Calculated properties

We ran r²SCAN+U on vanadium(II) phosphate (V$_3$(PO$_4$)$_2$) in Cmce, no. 64 and found that its volume is 10.3 Å³ per atom.

When C$_{40}$F$_{37}$In$_{23}$ in P1, no. 1 (without spin polarization) is calculated with r²SCAN+rVV10, the density is 4.38 g/cm³ and the cohesive energy is 5.39 eV/atom.

When MoSr$_3$Te$_5$ in Pma2, no. 28 is calculated with DFT-r2SCAN, the density is 5.31 g/cm³, the energy above competing phases is 62 meV/atom and the cohesive energy is 3.88 eV/atom.

We ran DFT-r2SCAN on Mg$_2$Sb$_2$Sr in P$\bar{3}$m1, no. 164 and found that its volume is 30.4 Å³ per atom. When Mg2Sb2Sr (P-3m1) is measured, the volume is 29.96 Å³/atom (diffraction).

We ran DFT-r2SCAN on C$_6$LaMn$_3$Th$_2$ in Amm2, no. 38 and found that its calculated band gap is 0.00 eV.

When Sm2Co2Si2B in C2/m is calculated with DFT-r2SCAN, the density is 7.08 g/cm³, the energy above competing phases is 29 meV/atom and the states at Fermi level is 0.42 per eV per atom.

When NiAs-type BiRh is calculated with DFT-r2SCAN, the shear modulus is 47 GPa and the Young's modulus is 125 GPa.

When MnO$_6$SnV in P2/c, no. 13 is calculated with HSE06+D3, the calculated band gap is 1.61 eV.

When MgO$_2$V in R$\bar{3}$m, no. 166 is calculated with DFT-HSE06, the net magnetic moment is 0.00 μB per atom.

We ran r²SCAN+U on CuF$_6$KNi in F$\bar{4}$3m, no. 216 and found that its formation energy is -2.24 eV per atom.

We ran DFT-r2SCAN on Al$_3$F$_{17}$Sn$_2$ in R$\bar{3}$m, no. 166 and found that its density is 3.66 g/cm³ and its cohesive energy is 4.72 eV/atom.

We ran r²SCAN+rVV10 on ScSb3Te6 in P21/m and found that its volume is 32.4 Å³ per atom.

We ran DFT-r2SCAN on Zn2RhO4 in Imma and found that its largest atomic moment is 0.45 μB, its magnetisation is 0.15 T and its lead of parallel spins over the best other order is 9 meV per magnetic atom.

We ran DFT-r2SCAN on AlFe$_2$Ir$_4$Mg in P4mm, no. 99 and found that its volume is 13.7 Å³ per atom.

When Sn2OS3 in C2/m is calculated with r²SCAN+rVV10, the net magnetic moment is 0.00 μB per atom.

When AlCu$_3$P$_2$ in R3m, no. 160 is calculated with r²SCAN+rVV10, the density is 4.85 g/cm³, the energy above competing phases is 282 meV/atom, the cohesive energy is 3.89 eV/atom and the states at Fermi level is 0.32 per eV per atom.

When BaBeC$_2$O$_6$ in C2, no. 5 is calculated with DFT-HSE06, the calculated least direct gap is 7.25 eV, the density is 3.47 g/cm³ and the energy above competing phases is 29 meV/atom.

We ran r²SCAN+rVV10 on MgRu$_2$Te$_5$ in Pnnm, no. 58 and found that its density is 7.64 g/cm³, its energy above competing phases is 161 meV/atom, its cohesive energy is 3.87 eV/atom and its states at Fermi level is 0.24 per eV per atom.

We ran r²SCAN+U on TiWO4 in P2/m and found that its shear modulus is 100 GPa and its Young's modulus is 264 GPa.

When Ti2Mn2FeSb in P-3m1 is calculated with DFT-r2SCAN, the volume is 15.1 Å³ per atom.

When Cs$_2$FI in R$\bar{3}$m, no. 166 is calculated with DFT-HSE06, the calculated band gap is 4.61 eV.

When Ag$_2$BF$_{11}$Ti in P$\bar{4}$, no. 81 is calculated with r²SCAN+rVV10, the net magnetic moment is 0.00 μB per atom.

We ran r²SCAN+U on As$_2$O$_4$V in P4$_2$/mbc, no. 135 and found that its net magnetic moment is 0.00 μB per atom.

We ran r²SCAN+rVV10 on BiLaO$_6$Sn in Pna2$_1$, no. 33 and found that its calculated band gap is 1.72 eV.

We ran r²SCAN+U on tetragonal CeCu2O4 in I4_1/a, no. 88 and found that its volume is 11.4 Å³ per atom.

We ran r²SCAN+rVV10 on CoMoNiS$_4$ in P$\bar{4}$2m, no. 111 and found that its calculated band gap is 0.00 eV.

When the (213) surface of Ti2MoFe6 in I41/amd is calculated with DFT-r2SCAN, the surface energy is 2.61 J/m².

We ran DFT-HSE06 on PbPo$_2$Sn in R$\bar{3}$m, no. 166 and found that its calculated least direct gap is 0.18 eV.

When AsSbTe$_2$Zr$_2$ in Pmmn, no. 59 is calculated with DFT-r2SCAN, the formation energy is -0.95 eV per atom.

When a (11$\bar{2}$2)-oriented Co$_2$Mg$_3$Ru surface in P$\bar{3}$m1, no. 164 is calculated with DFT-r2SCAN, the work function is 3.43 eV.

We ran DFT-r2SCAN on In$_2$IrO$_5$ in Cc, no. 9 and found that its density is 8.56 g/cm³, its energy above competing phases is 84 meV/atom, its cohesive energy is 4.69 eV/atom and its states at Fermi level is 0.12 per eV per atom.

We ran r²SCAN+rVV10 on BiCsTe$_2$ in R$\bar{3}$m, no. 166 and found that its bulk modulus is 29 GPa.